Calculated properties

Within PBE, ordered Mg0.25Zn0.75O (space group P3m1) (biaxially strained by -1.5% in the (0001) plane) is found to have an electron effective mass of 0.20 m_0.
Within PET-OMat-S (machine-learned potential), CoCu2Sn intermetallic (space group P-6m2) (remark: not the ground state) is found to have a volume per atom of 16.3 Å3/atom.
Within r2SCAN+D3(BJ), ordered InTe0.5Se0.5 (space group P-6m2) (biaxially strained by +3% in the (0001) plane) is found to have a lattice strain perpendicular to the (0001) planes of -2.375 %.
Mg2AsBr (space group R3m) was studied in PBE+D3(BJ), where its computed E_gap equals 0.16 eV.
h-BN (space group P63/mmc) (biaxially strained by -1.5% in the (0001) plane) was studied in non-SCC DFTB+LJ (tight binding), where its electron effective mass equals 0.54 m_0.
ordered BaSc2Hf0.5Zr0.5O6 (space group Pm) was studied in PBEsol, where its volume per atom equals 12.5 Å3/atom.
Within PBEsol, ordered Hf0.75Zr0.25 (space group Pmm2) is found to have a longest Hf–X distance (X = first-shell neighbor) of 3.178 Å.
Within optB88-vdW, Ti6AlSiC4 (space group P-6m2) is found to have a DOS within ~0.4 eV of EF of 0.320 states/eV per atom.
Within PBEsol, GaBP2 (space group R3m) (external pressure of 4.5 GPa) (remark: doubtful: the gap is so narrow that the bands may be crossed or inverted) is found to have a computed direct band gap of 1.300 eV.
NiAg (space group R-3m) (+1% uniaxial strain along [0001]) was studied in EAM (force field), where its volume per atom equals 14.6 Å3/atom.
Within PBEsol, FeSn2 intermetallic (space group Fmmm) (uniaxial strain ∥ [001]: -2%) is found to have a cell length a of 5.274 Å, a b of 9.126 Å, a lattice constant c of 8.932 Å, a ρ_calc of 9.062 g/cm3, an avg. NN distance rNN of 2.699 Å and a shortest Fe–X distance (X in the first shell) of 2.637 Å.
Experiment gives unstrained SiO2 (P42/mnm) an optical gap of 8.75 eV (single crystal, 290 K, optical absorption threshold). Within LDA, SiO2 (space group P6222) (+3% uniaxial strain along [0001], other dimensions held) is found to have a computed direct band gap of 5.466 eV.
Within optB88-vdW, AlB3N3As (space group Pmm2) (remark: doubtful) is found to have a hole effective mass (harmonic mean over directions) of 0.406 m_0.
In2NSb (space group R3m) (uniaxial strain ∥ [11-20]: +0.75%) was studied in PBEsol, where its volume per atom equals 23.6 Å3/atom.
TaWMo intermetallic (space group P3m1) was studied in optB88-vdW, where its heat of formation equals -0.10 eV atom⁻¹.
Within LDA, GaAl2P3 (gallium aluminum phosphide) (space group I-4m2) (biaxially strained by -1% in the (100) plane) is found to have a volume per atom of 19.8 Å3/atom.
Within PBE+D3(BJ), ordered Sr0.5Ca0.5H2 (space group Pmn21) is found to have a computed direct band gap of 3.889 eV.
ordered MgSn0.25Ge0.25Si0.5N2 (space group P1) was studied in HSE06@PBE, where its computed direct band gap equals 4.297 eV.
Within MACE-MPA-0 (machine-learned potential), ordered In0.75Ga0.25P0.75Sb0.25 (space group Pmm2) is found to have a volume per atom of 27.2 Å3/atom.
Al2GaN3 (aluminum gallium nitride) (space group Pm) was studied in PET-MAD-S 1.6 (machine-learned potential), where its volume per atom equals 10.8 Å3/atom.
Within r²SCAN, AlB2-type NbB2 (space group P6/mmm) (biaxially strained by +2.4% in the (0001) plane) is found to have a volume per atom of 9.5 Å3/atom.
W3NbO8 (tungsten niobium oxide) (space group P2/m) was studied in PBE, where its cell length a equals 4.998 Å, its b equals 2.745 Å, its lattice constant c equals 10.00 Å, its ρ_calc equals 9.352 g/cm3, its avg. NN distance rNN equals 1.990 Å and its ∠(a, c) of the conventional cell equals 90.19 degrees.
Within PBE+D3(BJ), ordered Mg0.6Zn0.4O (space group I4/mmm) (remark: doubtful: it includes the strain energy of another functional's geometry) is found to have a heat of formation of -2.23 eV atom⁻¹.
In experiments on TaCo2 (Fd-3m) at ambient pressure, the volume is 12.59 Å³/atom (diffraction). TaCo2 intermetallic (space group I4/mmm) (external pressure of 9 GPa) was studied in PBEsol, where its volume per atom equals 12.2 Å3/atom.